Calculations on monoclinic InAl3P4 in #6 with PBE0@PBE yield a theoretical lowest direct bandgap of 3.200 eV.
Calculations on CuHfSn in P63mc (on the lattice of CuTiSn) with SCAN yield an electronic density of states near the Fermi level (within about 0.2 eV) of 0.279 states/eV per atom.
Calculations on orthorhombic HfZr4 in #71 (+2% (010) biaxial strain, out-of-plane dimension fixed) with WC yield an electronic density of states near the Fermi level (within about 0.2 eV) of 0.969 states/eV per atom.
Calculations on monoclinic Ge3PbC4 in #6 with HSE06 hybrid DFT yield a theoretical E_g of 0.0 eV.
With r2SCAN+rVV10, we obtain for Ge2STe in R3m (at 4 GPa) a theoretical lowest direct bandgap of 0.335 eV.
Calculations on orthorhombic GaTeS in #63 (under an applied pressure of 4.5 GPa) with r2SCAN meta-GGA yield an electronic density of states near the Fermi level (within about 0.2 eV) of 0.285 states/eV per atom.
With r2SCAN meta-GGA, we obtain for orthorhombic CsLiCu2Br4 in #23 (under uniaxial strain of -1% in the [100] direction) a distance from Li to its farthest first-shell neighbor of 2.547 Å and a ⟨ε_⊥⟩ of 0.391 %.
Calculations on orthorhombic Zr3Co4Ge4 in #71 (biaxial ε_∥ = -2.4%, (001) plane) with r2SCAN+rVV10 yield an electronic density of states near the Fermi level (within about 0.4 eV) of 0.627 states/eV per atom, an E_strained − E_unstrained of 20.07 meV atom⁻¹ and a mean in-plane stress σ_∥ (positive = tensile) of -9.654 GPa.
Calculations on tetragonal VPtAl2 in #123 with PET-MAD-S 1.6 (machine-learned potential) yield a C44 of 101.0 GPa, a Poisson's ratio (Voigt–Reuss–Hill average) of 0.290, a longitudinal sound speed in the polycrystalline material of 5.726 km/s, a v_t (polycrystal) of 3.111 km/s and an elastic Debye temperature θ_D of 426.4 K.
With HSEsol+SOC, we obtain for tetragonal LaMoN2 in #123 an electronic density of states near the Fermi level (within about 0.2 eV) of 0.275 states/eV per atom and a mean Fermi velocity ⟨v_F⟩ of 7.914 10⁵ m/s.
With PBEsol+DMFT, we obtain for rhombohedral YTiP2 in #166 a largest long-lived d-shell local moment in the paramagnetic state of 0.172 μ_B, a maximum equal-time d-shell moment of 1.566 μ_B and a mass enhancement m*/m of 1.171.
Calculations on reidite (ZrSiO4) in I41/a (at 10 GPa) with r2SCAN meta-GGA yield a lowest optical phonon frequency at Γ (imaginary shown as negative) of 211.0 cm-1, a one-third of the trace of the high-frequency dielectric tensor of 4.201, a polarization-averaged long-wavelength refractive index of 2.050 and a double refraction (n_e − n_o) of -0.004. When ZrSiO4 (phase not stated) at ambient pressure is measured, the electronic permittivity is 3.8 (from refractive index squared). When ZrSiO4 (zircon, I41/amd) at ambient pressure is measured, the refractive index is 1.923 (at 589.3 nm, 293 K) and the size of the birefringence is 0.055 (single crystal, visible).
With SCC-DFTB (tight binding), we obtain for 2H-elemental silver an electronic density of states near the Fermi level (within about 0.2 eV) of 0.344 states/eV per atom and a mean Fermi velocity ⟨v_F⟩ of 11.48 10⁵ m/s.
With r2SCAN meta-GGA, we obtain for trigonal GaAlNP in #156 a length of lattice vector a of 3.501 Å, a c of 11.46 Å, a theoretical density of 3.869 g/cm³, a mean nearest-neighbour distance of 2.044 Å, a shortest bond length from Ga to its first coordination sphere of 2.096 Å and a distance from Ga to its farthest first-shell neighbor of 2.356 Å.
Calculations on hexagonal LiIr in #187 with SevenNet-l3i5 (machine-learned potential) yield a V/N of 14 Å^3/atom. Experiment gives it a volume of 13.36 Å³/atom (diffraction).
With GGA-PBEsol, we obtain for rhombohedral YLiSTe in #166 a lowest optical phonon frequency at Γ (imaginary shown as negative) of 57.99 cm-1, a one-third of the trace of the high-frequency dielectric tensor of 7.043, a polarization-averaged long-wavelength refractive index of 2.654 and a double refraction (n_e − n_o) of -0.040.
With HISS, we obtain for tetragonal Y2ZrAs3 in #139 a V/N of 23 Å^3/atom.
Calculations on cubic platinum diselenide in #227 with r2SCAN meta-GGA (remark: without LO-TO splitting) yield an ω_max(Γ) of 225 cm-1.
With SCAN, we obtain for cubic SrTl in #221 an electronic density of states near the Fermi level (within about 0.2 eV) of 0.526 states/eV per atom and a mean Fermi velocity ⟨v_F⟩ of 8.666 10⁵ m/s.
With GGA-PBEsol, we obtain for Na2LaSbTe4 in P2/m (remark: doubtful) a static k value of 38.
Calculations on MgHgSi2As4 in I-4 with r2SCAN meta-GGA yield a formation enthalpy of -0.2 eV per atom.
Calculations on trigonal ZrTi2Pd3Si3 in #156 with DFT-LDA yield an effective mass of electrons of 0.97 mₑ.
With GGA-PBEsol, we obtain for CaWSeO3 in P1 a B_0 of 60 GPa.
Calculations on Ba6HfO8 in Fm-3m (at 2 GPa) with GGA-PBEsol yield a static k value of 24.
Calculations on monoclinic Cs3RbPd2Te4 in #5 with GGA-PBEsol yield a reciprocal of the direction-averaged inverse hole effective mass of 0.625 mₑ, a highest Γ-point phonon frequency of the simulation cell of 200.7 cm-1 and a Cs2PdTe2–Rb2PdTe2 mixing energy (Immm endmembers as reference) of 2.197 meV atom⁻¹.
Calculations on tetragonal K4IClBr2 in #82 with GGA-PBEsol (remark: doubtful) yield a c of 14.21 Å.
With GGA-PBEsol, we obtain for β-Ge3N4 in P63/m (+2.4% shear strain between [1-100] and [11-20]) a theoretical lowest direct bandgap of 2.076 eV.
With HSE06+BSE, we obtain for orthorhombic diboron trisulfide in #36 an index of refraction n at a wavelength of 589 nm accounting for electron-hole attraction of 2.784.
With PBEsol+SOC, we obtain for rhombohedral CoWF6 in #148 a net magnetic moment μ of 0.1 Bohr magnetons per atom.
With r2SCAN meta-GGA, we obtain for monoclinic BaSrAu4Ag2Zn4 in #12 a formation enthalpy of -0.4 eV per atom.
Calculations on trigonal ScAlN2 in #156 (under uniaxial strain of -1.5% in the [11-20] direction) with DD-PBE0 yield a theoretical E_g of 4.4 eV.
Calculations on cubic YLaAl4 in #216 with PET-OMat-S (machine-learned potential) yield a V/N of 22 Å^3/atom.